Calculated properties

| Formula | Space group | Case | Theory | Remark | Result | measured |
|---|---|---|---|---|---|---|
| Na3SbSeS3 | R3m | -0.75% biaxial strain in the (0001) plane | PBE | - | hole eff. mass (directional harmonic avg.) 0.961 m_0; energy relative to the unstrained structure 0.296 meV per atom; average in-plane normal stress (+ tensile, − compressive) -0.258 GPa | - |
| In₃Ga₂AlP₆ | Cm | uniaxial strain ε = +1% along [100] | PBEsol | - | effective mass of electrons 0.10 m_0 | - |
| LiMn₂Te₄ | Fd3̄m | - | SevenNet-0 (machine-learned potential) | - | lowest ω_opt(Γ) (< 0 if imaginary) 13.14 cm⁻¹ | - |
| 4H hexagonal silver | - | +4.5% shear, axes [11̄00] and [0001] | PET-MAD-S 1.6 (machine-learned potential) | - | energy relative to the unstrained structure 2.678 meV per atom; shearing stress (τ) 1.049 GPa | - |
| BNO₄ | I4̄ | - | PBEsol | - | average volume per atom 8.1 Å³/atom | - |
| α-silicon nitride | - | - | GFN1-xTB (tight binding) | - | computed band gap Eg 4.78 eV | optical gap 5.6 eV (powder, diffuse reflectance edge) |
| NbNiSi | F4̄3m | - | PBEsol | - | DOS within ~0.2 eV of EF 0.954 states/eV per atom; average band velocity magnitude at EF 3.062 10⁵ m/s | - |
| Al₅PAs₄ | R3m | - | PBEsol | - | effective mass of electrons 0.32 m_0 | - |
| Mo2IrCo | P3m1 | +0.5% biaxial strain in the (0001) plane | PBEsol | - | DOS within ~0.2 eV of EF 0.983 states/eV per atom; average band velocity magnitude at EF 3.455 10⁵ m/s; spin polarization ratio near the Fermi energy -19.14 %; largest local magnetic moment (spin contribution) 0.720 μB; energy relative to the unstrained structure 1.126 meV per atom; average in-plane normal stress (+ tensile, − compressive) 2.760 GPa | - |
| Li2Mg2CS | P4mm | - | WC | doubtful | hole eff. mass (directional harmonic avg.) 1.218 m_0 | - |
| AgReO4 | I41/a | - | mBJ | - | effective mass of electrons 2.69 m_0 | - |
| CoMnP | P6̄2m | initially P6̄2m | PBE | - | DOS within ~0.2 eV of EF 0.585 states/eV per atom; spin polarization ratio near the Fermi energy -18.97 %; largest local magnetic moment (spin contribution) 2.538 μB | - |
| In₂Ga₂P₃Sb | Cmm2 | Ima2 atomic arrangement | PBEsol | - | energy relative to the Amm2 ordering -2.502 meV per atom | - |
| defect chalcopyrite CdGa2Se4 | I-4 | -1% biaxial strain in the (001) plane | revTPSS | - | effective mass of electrons 0.15 m_0 | unstrained CdGa2Se4 (I-4): electron mass 0.14 m_e (single crystal, 13 K, analysis of measured exciton spectra) |
| NbP | I41md | - | PBEsol | - | cell parameter a 3.320 Å; c lattice constant 11.29 Å; D_calc 6.610 g cm⁻³; mean nearest-neighbour distance 2.519 Å; smallest first-neighbour distance of niobium 2.519 Å; d_max from Nb to its first coordination shell 2.525 Å | a = 3.334, c = 11.373 Å (single crystal, single-crystal X-ray diffraction), density 6.5 g/cm³ (tetragonal, 298 K) |
| InGaP2 | Pmn21 | -2.25% biaxial strain in the (001) plane, other dimensions held | HSE06@PBE | - | computed band gap Eg 1.83 eV | unstrained InGaP2 (alloy, F-43m): band gap 1.9 eV (295 K) |
| CaAl2HfO6 | Imm2 | at 8 GPa | PET-OMat-S (machine-learned potential) | - | average volume per atom 9.8 Å³/atom | - |
| La2ScAlO6 | R-3 | +0.8% biaxial strain in the (0001) plane | SCAN | - | hole eff. mass (directional harmonic avg.) 1.046 m_0; energy relative to the unstrained structure 1.770 meV per atom; average in-plane normal stress (+ tensile, − compressive) 3.219 GPa | - |
| Mn3S2Se | I-4m2 | no spin | revPBE | - | DOS within ~0.4 eV of EF 1.229 states/eV per atom; total energy relative to the ferromagnetically initialized calculation 1132 meV per Mn atom | - |
| sodium iron trifluoride | Cmcm | - | r²SCAN | doubtful: it includes the strain energy of another functional's geometry | formation enthalpy -2.63 eV atom⁻¹ | - |
| lead sulfide | - | sheet | HSE06@PBE | - | computed band gap Eg 2.10 eV | - |
| antimony | Pm3̄m | initialized in Pm-3m symmetry | PBEsol+D3(BJ) | doubtful | DOS within ~0.4 eV of EF 0.466 states/eV per atom | - |
| GaAlP2 | P-4m2 | -1% biaxial strain in the (001) plane | PBE | - | strain perpendicular to the (001) plane 0.902 % | - |
| Er₅Co₃B | P6₃/mcm | - | PBE | - | formation enthalpy -0.03 eV atom⁻¹ | - |